Calculated properties

formula	symmetry	case	method	remark	result	experiment
Zr2CoPtCu2Al2	P-4m2	-	DFT (r2SCAN)	-	density of electronic states g(E) within roughly 0.4 eV on either side of the Fermi level 0.560 states/eV per atom	-
Co2HfSi2	I4/mmm	As substituting for Co, 1 in 10	BLYP	-	density of electronic states g(E) within roughly 0.4 eV on either side of the Fermi level 0.578 states/eV per atom	-
AlIn6P7	R3m, #160	-	DFT (r2SCAN)	-	lattice parameter a 4.132 Å; cell parameter along the c axis 70.93 Å	-
RuYSi	P4/nmm, #129	neutral yttrium-on-ruthenium antisite defect, 24-atom host supercell	DFT (r2SCAN)	-	avg. 1NN radial relaxation around the defect (+ outward, − inward) 0.275 Å; maximum atomic displacement in the host lattice 0.280 Å	-
YVO4 (yttrium orthovanadate)	I41/amd, #141	carbon incorporated on the oxygen sublattice, 1 of 24 replaced	r2SCAN+rVV10	-	theoretical maximum gap around the Fermi energy 1.728 eV; theoretical energy gap between occupied and unoccupied states 1.728 eV	undoped YVO4 (I41/amd): optical gap 3.7 eV (powder, 295 K, inflection point of the photoluminescence excitation edge)
Pt3TeS2Se3	Cm, #8	ultrathin sheet, N = 3 layers	rVV10	-	cleavage energy E_cl 0.54 J/m²	-
Cu2CdSiS2Te2	Fmm2	(110) surface, 11.5 Å film	DFT (r2SCAN)	-	mean NN distance 2.310 Å; height difference between the highest and lowest nuclei in the film 11.50 Å; min. internuclear distance 2.067 Å	-
Rb2TiBr4I2	C2/m	(010) surface, 15.0 Å film	hybrid DFT (HSE06)	-	mean NN distance 2.817 Å; height difference between the highest and lowest nuclei in the film 15.11 Å; min. internuclear distance 2.450 Å	-
Sn2CaTe3	Immm, #71	-	DFT (LDA)	doubtful	direction-averaged hole mass m_h (harmonic mean) 0.105 mₑ	-
Y3Sc2InN6	Pmm2	-	hybrid DFT (HSE06)	doubtful: it includes the strain energy of another functional's geometry	formation energy per atom -1.57 eV/atom	-
IrMn3 (111)	Pm-3m, #221	slab thickness = 4.1 Å	PBEsol+SOC	-	E_surf 2.56 J/m²	-
YMnAu4	P4/mmm	(110) surface, 7.5 Å film	DFT (r2SCAN)	-	density of electronic states g(E) within roughly 0.2 eV on either side of the Fermi level 0.463 states/eV per atom; maximum local spin moment 4.481 μ_B	-
Si3CO8	C2	-	WC	doubtful: it includes the strain energy of another functional's geometry	SiO2–CO2 mixing energy (P1 endmembers as reference) 41.13 meV per atom	-
Ni3TlO6	C2/m, #12	-	GAM	doubtful: it includes the strain energy of another functional's geometry	formation energy per atom -0.37 eV/atom	-
ScNbO4 (scandium niobate)	Cmcm, #63	-	DFT-PBEsol	-	direction-averaged hole mass m_h (harmonic mean) 1.778 mₑ; median ħω of optical transitions 7.389 eV	-
Fe2PbP4O14	P-1, #2	neutral oxygen vacancy (site 5 of 7), supercell size: 42 atoms, reference: pure elements	DFT (r2SCAN)	not the ground state	formation energy E_f 4.38 eV	-
CoNi3Cu4	P-4m2	neutral Co-on-Ni antisite (next to 8 Cu and 4 Ni), 32-atom cell, from the pure elements	SevenNet-0 (machine-learned potential)	-	formation energy E_f 0.32 eV	-
In2ScS4	Imma, #74	neutral indium vacancy (4-fold site), 28-atom host supercell	DFT (r2SCAN)	-	avg. 1NN radial relaxation around the defect (+ outward, − inward) 0.007 Å; maximum atomic displacement in the host lattice 0.134 Å	-
Ag3PtAlGa	Pm	-	MS-B86bl	doubtful: it includes the strain energy of another functional's geometry	Ag4AlGa–Pt4AlGa mixing energy (Pmc21 endmembers as reference) -45.74 meV per atom	-
MgLa2CBi	P4/mmm, #123	indium incorporated on the magnesium sublattice, 1 of 6 replaced	DFT-PBEsol	-	density of electronic states g(E) within roughly 0.4 eV on either side of the Fermi level 0.463 states/eV per atom	-
Ta7Mo	R-3m	neutral Ta vacancy (next to 3 Mo and 11 Ta), 32-atom cell, Mo-rich	GAM	doubtful: it includes the strain energy of another functional's geometry	formation energy E_f 5.44 eV	-
L12 Ru3Nb	-	-	DFT (LDA)	-	density of electronic states g(E) within roughly 0.4 eV on either side of the Fermi level 1.062 states/eV per atom	-
Al7As5Sb2	R3m, #160	neutral aluminum vacancy (site 6 of 7), supercell size: 42 atoms, reference: pure elements	vdW-DF2	doubtful: it includes the strain energy of another functional's geometry	formation energy E_f 0.91 eV	-
Mg6Y2Zr	P6/mmm	-	DFT-PBEsol	-	density of electronic states g(E) within roughly 0.2 eV on either side of the Fermi level 0.889 states/eV per atom; Voigt–Reuss–Hill shear modulus 27.89 GPa; aggregate Young's modulus Y (VRH) 69.65 GPa; C11 101.2 GPa; C12 23.37 GPa; C13 23.00 GPa	-